First-principles data

## zirconium oxide [P4_2/nmc, tetragonal], (001) biaxial strain, ε = -2.4%
rigid-ion Morse (force field) results
remark: doubtful
volume per atom: 11 Å3/atom
measured: unstrained ZrO2 (P42/nmc): volume 11.13 Å³/atom (diffraction)

## Ni-Cu-Al compound Ni3Cu3Al2 [Pmm2, orthorhombic]
DFT (LDA) results
volume per atom: 11 Å3/atom

## ordered InP0.25As0.5Sb0.25 [R3m, rhombohedral]
PET-MAD-S 1.6 (machine-learned potential) results
volume per atom: 29 Å3/atom

## ordered Sn0.5Si0.25Ge0.25Se2 [Imm2, orthorhombic]
MACE-MPA-0 (machine-learned potential) results
volume per atom: 26 Å3/atom

## PbSnSeTe [R3m, rhombohedral]
DFT-PBE results
volume per atom: 32 Å3/atom

## PtSc2SnO6 (platinum scandium tin oxide) [P-6m2, hexagonal]
DFT-PBEsol results
volume per atom: 13 Å3/atom

## Au-Cu-Sn compound AuCuSn2 [R3, rhombohedral], (0001) biaxial strain, ε = +2%
RPBE results
volume per atom: 23 Å3/atom

## InBNP [P3m1]
DFT-PBEsol results
volume per atom: 14 Å3/atom

## beta-Si3N4 [P63/m], started as P63/m
DFT-PBE results
volume per atom: 11 Å3/atom
measured: volume 10.40 Å³/atom (295 K, diffraction)

## Sr2BiNbO6 (strontium bismuth niobium oxide) [I4/m, tetragonal], at p = 2.5 GPa
MACE-MPA-0 (machine-learned potential) results
volume per atom: 15 Å3/atom

## ordered In0.5Ga1.5O3 [Cm, monoclinic], (001) biaxial strain, ε = +1.5%
DFT-PBE results
volume per atom: 12 Å3/atom

## Mg-Lu-Al compound MgLu2Al [Fm-3m, cubic]
PW91 results
volume per atom: 23 Å3/atom

## ordered Sn0.25Si0.75O2 [R3m, rhombohedral], at p = 5 GPa
rigid-ion Morse (force field) results
volume per atom: 19 Å3/atom

## CoAgNi [P3m1], -0.75% uniaxial strain along [0001]
EAM (force field) results
volume per atom: 13 Å3/atom

## hafnium mononitride [P6_3/mmc, hexagonal], at p = 5 GPa
DFT-PBE results
volume per atom: 11 Å3/atom
measured: HfN (Fm-3m) at ambient pressure: volume 11.53 Å³/atom (diffraction)

## dolomite-type MgB2SnO6
DFT-PBE results
volume per atom: 10 Å3/atom
measured: volume 9.55 Å³/atom (diffraction)

## BaCrSb2 (barium chromium antimonide) [I4/mmm, tetragonal], ε_[100] = +1.2%, uniaxial
DFT-PBE results
volume per atom: 30 Å3/atom

## rock-salt CsBr [Fm-3m]
WC results
volume per atom: 46 Å3/atom

## LiLaSb2 [P4/nmm], -0.75% biaxial strain in the (001) plane
DFT-PBEsol results
volume per atom: 26 Å3/atom

## tungsten sulfide selenide [P-3m1, trigonal]
PBE+D3(BJ) results
volume per atom: 19 Å3/atom

## Pb3S2Se [Cmcm]
DFT-PBE results
remark: doubtful: the cells may differ in a second way, such as a distortion that only some of them made, so their differences needn't come from the stated change
volume per atom: 28 Å3/atom

## rocksalt caesium chloride, at p = 3 GPa
PET-MAD-S 1.6+D3(BJ) (machine-learned potential) results
volume per atom: 36 Å3/atom
measured: CsCl (Fm-3m) at ambient pressure: volume 43.24 Å³/atom (diffraction)

## manganese(IV) oxide [P4_2nm, tetragonal], (001) biaxial strain, ε = +2%
DFT-PBE results
volume per atom: 10 Å3/atom
measured: unstrained MnO2 (P42/mnm): volume 9.25 Å³/atom (diffraction)

## ordered Mg0.25Zn0.75O [Pm, monoclinic]
MACE-MPA-0 (machine-learned potential) results
volume per atom: 12 Å3/atom

## 8H-zinc(II) sulfide, relaxed from P63mc polymorph 1
Stillinger-Weber (force field) results
volume per atom: 20 Å3/atom
measured: volume 19.71 Å³/atom (8-layer polytype, diffraction)

## RuIr2NiSi8 (ruthenium iridium nickel silicide) [Cm, monoclinic]
PET-OMat-S (machine-learned potential) results
volume per atom: 15 Å3/atom

## CrMnO4 [Cmmm]
PET-OMat-S (machine-learned potential) results
volume per atom: 10 Å3/atom
measured: CrMnO4 (Cmcm): volume 12.84 Å³/atom (298 K, diffraction)

## wurtzite mercuric telluride [P6_3mc, hexagonal]
SevenNet-l3i5 (machine-learned potential) results
volume per atom: 37 Å3/atom
measured: HgTe (F-43m): volume 33.70 Å³/atom (diffraction)

## Cu2FeF6 (copper iron fluoride) [P4_2/mnm, tetragonal]
PBE+U results
volume per atom: 12 Å3/atom

## Ta3Ge2Si4 [Fmm2, orthorhombic]
DFT-PBEsol results
volume per atom: 15 Å3/atom

## Ga4In2N3Sb3 [Cm, monoclinic]
DFT-PBEsol results
volume per atom: 20 Å3/atom

## Tl-1201 (Ba2CuTlO5)
DFT-PBE results
volume per atom: 16 Å3/atom
measured: volume 15.71 Å³/atom (diffraction)